DFT results

Y15AuO24 [R-3] by r²SCAN (remark: doubtful) => calculated largest energy gap near the Fermi level 2.013 eV
thallium tetrafluoroaluminate [C2/c], neutral F vacancy defect (1-fold site), 24-atom host supercell by HSE06 => calculated largest energy gap near the Fermi level 4.001 eV, calculated HOMO-LUMO gap 0.000 eV
In4Al4P7As [P2], Sn atom occupying a P lattice site (site 3 of 5), 1 of 14 replaced by DD-r2SCANH (remark: doubtful) => calculated largest energy gap near the Fermi level 0.642 eV, net spin magnetisation per cell 1 Bohr magnetons
calcium metasilicate-walstromite, Ag atom occupying a Ca lattice site (site 1 of 3), 1 of 6 replaced by DD-PBE0 (remark: doubtful) => calculated largest energy gap near the Fermi level 4.152 eV
CdGaSbTe [R3m] by evGW0@r2SCAN => calculated largest energy gap near the Fermi level 0.585 eV, calculated HOMO-LUMO gap 0.585 eV
Mg2Zn5O7 [Cm] by HISS => calculated largest energy gap near the Fermi level 3.951 eV, calculated HOMO-LUMO gap 3.951 eV
Rb2KOCl [Cmcm], neutral Li in an interstitial position, 30-atom host supercell by HSE06 => calculated largest energy gap near the Fermi level 2.087 eV, calculated HOMO-LUMO gap 0.000 eV
Cd6HgSe7 [R3m] by HSE06 => calculated largest energy gap near the Fermi level 1.003 eV, calculated HOMO-LUMO gap 1.003 eV
Ca3Sn2O7 [Cmc2_1], N atom occupying an O lattice site (next to 2 Ca and 2 Sn), 1 of 14 replaced by HSE06 => calculated largest energy gap near the Fermi level 2.671 eV, calculated HOMO-LUMO gap 2.671 eV, net spin magnetisation per cell 1 Bohr magnetons, maximum site-projected spin moment 0.584 Bohr magnetons
Li6CoO4 [P4_2/nmc], As atom occupying an O lattice site, 1 of 16 replaced by PBEsol => calculated largest energy gap near the Fermi level 0.324 eV, calculated HOMO-LUMO gap 0.000 eV
rock salt zinc oxide [Fm-3m] by r²SCAN => calculated largest energy gap near the Fermi level 1.509 eV, calculated HOMO-LUMO gap 1.509 eV [expt.: ZnO (P63mc): band gap = 3.4 eV]
Zn3Ga2Ge3N8 [P-4], As substituting for N (next to 1 Ga, 2 Ge and 1 Zn), 1 in 16 by HSE06 => calculated largest energy gap near the Fermi level 1.715 eV, calculated HOMO-LUMO gap 1.715 eV
Bi2InS4Cl [C2/m] by HSE06 => calculated largest energy gap near the Fermi level 2.435 eV, calculated HOMO-LUMO gap 2.435 eV
Cd4SSe3 [Pmm2], neutral F interstitial, 32-atom cell by PBEsol => calculated largest energy gap near the Fermi level 0.690 eV, calculated HOMO-LUMO gap 0.000 eV
ordered In0.375Ga0.625Sb [P3m1] by HSE06 => calculated largest energy gap near the Fermi level 0.248 eV, calculated HOMO-LUMO gap 0.248 eV
Rb3BiF6 [R3], neutral Rb vacancy (site 2 of 3), 30-atom cell by DD-RSH-CAM => calculated largest energy gap near the Fermi level 4.701 eV, calculated HOMO-LUMO gap 4.496 eV, net spin magnetisation per cell 1 Bohr magnetons, maximum site-projected spin moment 0.218 Bohr magnetons
LiCdInSe3 [Cm], P atom occupying a Se lattice site (next to 1 Cd, 2 In and 1 Li), 1 of 18 replaced by HSE06 => calculated largest energy gap near the Fermi level 1.859 eV, calculated HOMO-LUMO gap 0.000 eV
monocalcium aluminate [P2_1/m], vanadium atom occupying a Ca lattice site, 1 of 4 replaced by GW (G0W0@r2SCAN) => calculated largest energy gap near the Fermi level 4.752 eV, calculated HOMO-LUMO gap 4.752 eV
Ba2LaTaO6 [R-3], Mg atom occupying a Ba lattice site, 25% Mg-doped by DSH => calculated largest energy gap near the Fermi level 6.303 eV, calculated HOMO-LUMO gap 6.303 eV
Cd5HgS3Se3 [P3m1] by HISS+SOC => calculated largest energy gap near the Fermi level 1.260 eV, calculated HOMO-LUMO gap 1.260 eV
Ga2Al2AsSb3 [Pm], S substituting for As (next to 1 Al and 3 Ga), 1 in 4 by HSE06 => calculated largest energy gap near the Fermi level 0.598 eV, calculated HOMO-LUMO gap 0.000 eV
LaYO3 [P-6m2], Cl substituting for O, 1 in 18 by r2SCAN+D3(BJ) => calculated largest energy gap near the Fermi level 2.291 eV, calculated HOMO-LUMO gap 0.000 eV
In2B5N7 [Cm], Cd atom occupying an In lattice site (site 2 of 2), 16.7% Cd-doped by revPBE0 (remark: doubtful: the cells may differ in a second way, such as a distortion that only some of them made, so their differences needn't come from the stated change) => calculated largest energy gap near the Fermi level 1.146 eV
wurtzite zinc sulfide [P6_3mc] by SOGGA => calculated largest energy gap near the Fermi level 2.082 eV, calculated HOMO-LUMO gap 2.082 eV [expt.: band gap = 3.91 eV (2H, 2 K, gap at Gamma)]
Sc2PbZrO6 [R3] by r²SCAN => calculated largest energy gap near the Fermi level 3.643 eV, calculated HOMO-LUMO gap 3.643 eV
ordered Ga0.75Al0.25N [I-42m], neutral Al-on-Ga antisite (site 1 of 2), 32-atom host supercell by HSE06 => calculated largest energy gap near the Fermi level 3.734 eV, calculated HOMO-LUMO gap 3.734 eV [expt.: Ga0.75Al0.25N (alloy, P63mc): band gap = 3.95 eV (film, 106 nm, 300 K, spectroscopic ellipsometry)]
K2SrSnCl6 [R3], neutral Sr-on-K antisite (site 1 of 2), 30-atom host supercell by HSE06 => calculated largest energy gap near the Fermi level 2.156 eV, calculated HOMO-LUMO gap 1.994 eV, net spin magnetisation per cell 1 Bohr magnetons, maximum site-projected spin moment 0.391 Bohr magnetons
Na2TlBiI6 [R3], neutral H interstitial, 30-atom cell by HSE06 (remark: doubtful) => calculated largest energy gap near the Fermi level 1.358 eV
SiSTe [P-1], Sb atom occupying a Si lattice site, 1 of 12 replaced by DD-PBE0 => calculated largest energy gap near the Fermi level 1.106 eV, maximum site-projected spin moment 0.220 Bohr magnetons
PbCdZn6Se8 [P-42m] by TPSSh => calculated largest energy gap near the Fermi level 0.951 eV, calculated HOMO-LUMO gap 0.951 eV
GaAlBP3 [P3m1], Te atom occupying a P lattice site (next to 1 B), 1 of 27 replaced by HSE06 => calculated largest energy gap near the Fermi level 1.602 eV, calculated HOMO-LUMO gap 0.000 eV
aluminum antimonide by HSE06 => calculated largest energy gap near the Fermi level 1.770 eV, calculated HOMO-LUMO gap 1.770 eV [expt.: band gap = 1.6 eV (300 K)]